{"compound": "Eu9MgB20O41S2", "space_group": "P63/m", "method": "r2SCANh", "theoretical band gap [eV]": 0.15}
{"compound": "CuAlTe2", "space_group": "I-42d", "system": "on the r2SCAN+rVV10 structure", "method": "HSE06", "theoretical band gap [eV]": 2.22, "lab value": "band gap = 2.06 eV (chalcopyrite, 300 K)"}
{"compound": "tetragonal red lead", "system": "single point on the r2SCAN geometry", "method": "G0W0@PBE", "theoretical band gap [eV]": 2.28, "lab value": "band gap = 2.14 eV (red lead)"}
{"compound": "InSmBa2Te5", "space_group": "Cmc2_1", "system": "structure from r2SCAN with the rVV10 vdW correction", "method": "G0W0@r2SCAN", "remark": "4f levels left out", "theoretical band gap [eV]": 1.73}
{"compound": "palmierite-type barium orthovanadate", "system": "single point on the r2SCAN geometry", "method": "HISS", "theoretical band gap [eV]": 6.12, "lab value": "optical gap = 3.57 eV (powder, diffuse reflectance edge)"}
{"compound": "AsSeI", "space_group": "P21/c", "system": "on the r2SCAN+rVV10 structure", "method": "DD-r2SCANH with spin-orbit coupling", "theoretical band gap [eV]": 2.12}
{"compound": "Li2In2GeS6", "space_group": "Cc", "method": "r2SCAN", "theoretical band gap [eV]": 2.45, "lab value": "band gap = 3.45 eV (powder)"}
{"compound": "corundum-type Nb2Co4O9", "method": "r2SCANh", "theoretical band gap [eV]": 2.54}
{"compound": "K2S (potassium sulfide)", "space_group": "Fm-3m", "method": "PBEsol", "theoretical band gap [eV]": 2.35}
{"compound": "cubic Y2O3", "space_group": "Ia-3", "system": "on the r2SCAN structure", "method": "PBE0", "theoretical band gap [eV]": 6.37, "lab value": "band gap = 5.6 eV (approximate value)"}
{"compound": "BaSnS2", "space_group": "P21/c", "method": "r2SCAN+D3", "theoretical band gap [eV]": 2.03, "lab value": "band gap = 2.4 eV (monoclinic)"}
{"compound": "MoAg2I4O14", "space_group": "C2/c", "system": "single point on the r2SCAN geometry", "method": "HISS", "theoretical band gap [eV]": 3.76}